Crystal  Symmetry  System  Method  Remark  Result  lab value
W  -  (001) film, about 14 Å thick, with Mo for the outermost W  PBEsol  -  density of states within about 0.2 eV of the Fermi level 0.678 states/eV per atom  -
AlCu(10-10) slab  R-3m  5.6 Å film  EAM (force field)  -  surface energy 1.40 J/m²  -
HfWN2  P-6m2  (11-20) surface, 5.9 Å film  PBEsol  -  density of states within about 0.2 eV of the Fermi level 0.480 states/eV per atom  -
Pt3Zn3Ge2  Pm  Mg substituting for Zn (next to 5 Pt and 1 Zn), 8.33% Mg  PBEsol  -  density of states within about 0.4 eV of the Fermi level 0.320 states/eV per atom  -
Sn4SeS7  -  sheet  HSE06  doubtful: it includes the strain energy of another functional's geometry  energy of mixing from SnS2 and SnSe2 as such sheets 2.848 meV/atom  -
ZrTiSi4  Amm2  -  r2SCAN+SOC  -  density of states within about 0.4 eV of the Fermi level 0.252 states/eV per atom  -
FeB-type hafnium monosilicide(100) slab  -  13.8 Å film  r2SCAN  doubtful: it includes the strain energy of another functional's geometry  surface energy 2.58 J/m²  -
NbSSe  P-3m1  -  r2SCAN  doubtful  density of states within about 0.4 eV of the Fermi level 0.680 states/eV per atom  -
hexagonal zinc telluride(11-20) slab  P63mc  8.7 Å film  LDA  -  electron affinity 3.51 eV  ZnTe (zincblende, F-43m): electron affinity = 3.53 eV (300 K)
aluminum antimonide(110) slab  -  8.8 Å film  HSE06@PBE  -  calculated band gap 1.42 eV  bulk AlSb (sphalerite, F-43m): band gap = 1.6 eV (298 K)
ZrSeS  -  two-dimensional crystal  PBEsol  doubtful  electron affinity 5.18 eV  -
alpha-GeSe  Pnma  sheet, 2 layers  HSE06@PBE  -  ionization potential 4.77 eV  GeSe (orthorhombic (GeS-type, Pnma)): ionisation energy = 5.47 eV (photoemission)